Computed values

| Compound | Symmetry | Case | expt. | Theory | Remark | Result |
|---|---|---|---|---|---|---|
| CaMgGe | P4/nmm | - | - | optPBE-vdW | without LO-TO splitting | highest-frequency Γ mode without LO–TO splitting 284 cm^-1 |
| Mo₃AsP₂ | P6̄m2 | - | - | HSE | - | N(E) within ~0.2 eV of E_F 0.311 states/eV per atom; Hill-averaged shear modulus G_H 148.1 GPa; Young's modulus E in the Hill approximation 367.8 GPa; stiffness matrix element C11 369.2 GPa; stiffness matrix element C12 128.1 GPa; stiffness matrix element C13 166.3 GPa |
| rock-salt lanthanum antimonide | - | - | volume = 34.35 Å³/atom (diffraction) | PET-OMAD-S (machine-learned potential) | - | mean atomic volume 34 Å^3/atom |
| NiPd₃Si₈ | Pm3̄m | - | - | AM05 | - | mean atomic volume 15 Å^3/atom |
| Ti₄Si₂CN | P3̄m1 | - | - | GGA-PBEsol | - | unit-cell edge length a 2.986 Å; lattice parameter c 12.75 Å; density 4.616 g/cm^3; mean nearest-neighbor separation 2.225 Å |
| Ba3SrPd4Ag2 | C2 | - | - | GAM | - | N(E) within ~0.4 eV of E_F 0.483 states/eV per atom; mixing energy relative to Sr₂Pd₂Ag and Ba₂Pd₂Ag in the Immm structure 2.699 meV per atom |
| Cs₃Li₃Bi₂ | R3̄m | - | - | HSE | - | lowest q = 0 optical phonon frequency ν_opt (minus sign if imaginary) 28.91 cm^-1 |
| MoPt₄ | I4/m | - | - | r²SCAN | - | unit-cell edge length a 6.236 Å; lattice parameter c 3.905 Å; density 19.16 g/cm^3; mean nearest-neighbor separation 2.743 Å; minimum distance from Mo to its nearest neighbors 2.757 Å; longest Mo bond length in the first coordination shell 2.789 Å |
| Ta₂CrMn₂Fe | C2/m | - | - | MACE-MPA-0 (machine-learned potential) | without LO-TO splitting | highest-frequency Γ mode without LO–TO splitting 340 cm^-1 |
| SnPt2Se6 | R-3 | - | - | HISS | - | computed electronic band gap 1.1 eV |
| ZnN2F2 | C2/m | at 0.5 GPa | - | vdW-DF2 | - | computed electronic band gap 4.5 eV |
| Cu₂NiSiSe₄ | Fmm2 | - | - | HSE | - | maximum site-projected spin moment 1.425 μB |
| La₄N₂S₃ | C2/c | uniaxial [010] strain of +3%, laterally clamped | - | r²SCAN | - | static k value 23 |
| NaSr2LaTe4 | P2/m | - | - | DFT-LDA | - | harmonic average of the effective mass of holes over crystal directions 0.436 m0 |
| HfZr₂Ir₆Pt₃ | C2/m | - | - | GGA-PBEsol | - | N(E) within ~0.4 eV of E_F 0.516 states/eV per atom; Hill-averaged shear modulus G_H 170.8 GPa; Young's modulus E in the Hill approximation 427.8 GPa; ω_max(Γ) of the simulation cell 222.1 cm^-1; mixing energy relative to ZrIr₂Pt and HfIr₂Pt in the P4/mmm structure 0.338 meV per atom; ν (Hill average) 0.252 |
| Mg3Cu2 | P-3m1 | on the lattice of Mg3Zn2 | - | r²SCAN | - | intrinsic resistivity at 300 K 9 micro-ohm cm |
| chalcopyrite ZnGeSb2 | I-42d | - | - | GGA-PBEsol | without LO-TO splitting | highest-frequency Γ mode without LO–TO splitting 222 cm^-1 |
| ZnHfO₃ | R3c | [11̄00] axis strained uniaxially by -0.75% | - | r²SCAN | - | static k value 27 |
| magnesium metaborate | Cccm | - | - | B3LYP | without LO-TO splitting | highest-frequency Γ mode without LO–TO splitting 1267 cm^-1 |
| Nb₃Ru | Fm3̄m | - | - | DFT-LDA | - | N(E) within ~0.2 eV of E_F 0.532 states/eV per atom; mean carrier speed at the Fermi energy 5.656 10⁵ m/s |
| SrMgHgN₂ | I4mm | - | - | r²SCAN | - | electron effective mass m* 0.58 m0 |
| Sr₂MnO₂Cl₂ | I4/mmm | - | - | r²SCAN | - | mean atomic volume 19 Å^3/atom |
| Rb₂NaLiTe₂ | P4̄m2 | - | - | SevenNet-l3i5 (machine-learned potential) | - | mean atomic volume 36 Å^3/atom |
| Cs2K2H3Br | Pmmm | - | - | DFT-LDA | doubtful: the cell and its end members may not have kept one structure | mixing energy relative to Cs₄H₃Br and K₄H₃Br in the Pmmm structure 40.04 meV per atom |